Task: estimate the r2SCAN result for Nb2CAs MAX phase.
Answer: unit-cell edge length a 3.345 Å and lattice parameter c 11.87 Å
Experimentally, it has a = 3.324 Å (powder, X-ray diffraction).

Task: estimate the PET-OMat-S (machine-learned potential) result for a neutral molybdenum-on-phosphorus antisite in NiMoP2 (P6_3/mmc) (vs. pure elements, 32 atoms/cell).
Answer: formation energy E_f 3.35 eV

Q: What does r2SCAN give for a nanosheet of Hf3S5Se (R3) (2L)?
A: The ionization energy is 6.53 eV.

Q: What does PBEsol give for the (010) face of Ta2O5 (Cmmm) (film 13.0 angstroms in thickness)?
A: The specific surface energy is 0.74 J/m².

Q: What does PBE give for the (001) face of NaBiO2 (C2/c) (film 7.2 angstroms in thickness)?
A: The specific surface energy is 0.35 J/m².

Task: estimate the r2SCAN result for HfZrSi2O8 (I-4).
Answer: computed electronic band gap 4.78 eV

Task: estimate the rVV10 result for a neutral Te interstitial in W2Se3Te (P-3m1) (36-atom cell, from the pure elements).
Answer: formation energy E_f 2.33 eV

Task: estimate the PBE result for gray tin (Sn).
Answer: average DOS within approximately ±0.4 eV of the Fermi level 0.106 states/eV per atom, shear modulus (VRH average) 20.14 GPa, Young's modulus E in the Hill approximation 50.82 GPa, elastic modulus C11 54.31 GPa, elastic modulus C12 26.19 GPa and elastic modulus C44 25.62 GPa
In experiments on it, the C11 is 69 GPa (inelastic neutron scattering), the C12 is 33 GPa (inelastic neutron scattering data) and the C44 is 36.2 GPa (gray tin). In experiments on Sn (I41/amd), the shear modulus is 18.4 GPa (cast) and the Young's modulus is 55 GPa (298 K).

Task: estimate the PBE+D3(BJ) result for the (0001) face of quartz-type GeO2 (film 7.7 angstroms in thickness) (remark: doubtful: it includes the strain energy of another functional's geometry).
Answer: specific surface energy 0.93 J/m²

Q: What does PBEsol give for titanium substituting for niobium in Li2TaNbO6 (R3) (1 in every 4 substituted)?
A: The total spin magnetic moment of the cell is 0.998 Bohr magnetons and the maximum local spin moment is 0.101 Bohr magnetons.

Task: estimate the HSE06@PBE result for the (010) surface of PbSn2O3 (P21/m) (3.9 Å film).
Answer: ionization energy 5.44 eV

Q: What does LDA give for oxygen substituting for nitrogen (site 3 of 4) in GeSi2N4 (P2_1/m) (1 in every 16 substituted) (remark: doubtful: it includes the strain energy of another functional's geometry)?
A: The substitution energy is -0.26 eV.